TiSnSe4, freestanding sheet
functional: LDA (VWN)
density of states within about 0.2 eV of the Fermi level: 0.231 states/eV per atom

ordered Hg0.5Zn0.5S [R3m], ε_biax = +3% in the (0001) plane
functional: DFT-LDA
volume: 22.4 Å³/atom

BiAsPI [P3m1], P = 1 GPa
functional: GGA-PBEsol
calculated band gap: 0.00 eV

HfVS4, freestanding sheet
functional: DFT-LDA
density of states within about 0.2 eV of the Fermi level: 0.552 states/eV per atom
spin polarisation near the Fermi level: 78.73 %
largest spin moment on one atom: 0.906 μB

HfZrW2Mo2 [Imm2]
functional: GGA-PBEsol
energy of formation: -0.15 eV/atom

cubic ZrO2
functional: r²SCAN
lowest optical phonon at the zone centre (negative if imaginary): 244.4 cm⁻¹

cubic BaF2 [Fm-3m], (110)-plane biaxial strain: -3%, cell clamped out of plane
functional: MACE-MPA-0 (machine-learned potential)
remark: without LO-TO splitting
top optical phonon: 266 cm-1
expt.: unstrained BaF2 (fluorite, Fm-3m): highest zone-centre phonon 240.9 cm⁻¹ (single crystal, 300 K, Raman spectroscopy)

Fe6Co5Ni [Cmmm], ε_biax = +1% in the (001) plane
functional: r²SCAN
density of states within about 0.4 eV of the Fermi level: 0.617 states/eV per atom
spin polarisation near the Fermi level: -56.56 %
largest spin moment on one atom: 3.107 μB
energy relative to the unstrained cell: 1.607 meV/atom
mean in-plane stress, positive in tension: 2.447 GPa